Simulation summary

With r2SCAN, we obtain for ThTiN3 (Pbam, orthorhombic) a density of 8.45 g/cm3, an E_hull (compound itself excluded from the hull) of 90 meV atom⁻¹ and a cohesive energy Ec of 6.59 eV atom⁻¹. Calculations on MnOs2O6 (C2/m, monoclinic) with r2SCAN+U yield a calculated band gap of 0.25 eV. Calculations on LiSc2CoC4 (Immm, orthorhombic) with r2SCAN yield a calculated band gap of 0.00 eV. Calculations on LaCoO2 (R-3m) with r2SCAN+U yield a magnetic moment per atom of 0.00 μ_B/atom. With r2SCAN+rVV10, we obtain for LiH5TeO6 (P1, triclinic) a mean atomic volume of 9.0 A^3/atom. With HSE06, we obtain for TlBiF6 (Fm-3m, cubic) a calculated min. direct gap of 3.56 eV, a density of 4.00 g/cm3 and an E_hull (compound itself excluded from the hull) of 173 meV atom⁻¹. Experiment gives CaMn2Sb2 (P-3m1) an ordered moment of 3.4 μB (for Mn, neutron diffraction). With HSE06, we obtain for CaMn2Sb2 (I41md, tetragonal) a maximum local magnetic moment of 4.38 Bohr magnetons and a magnetization of 0.00 T. Calculations on Y3Ir2Ge3 (Cmcm, orthorhombic) with r2SCAN yield a formation energy per atom of -1.02 eV atom⁻¹.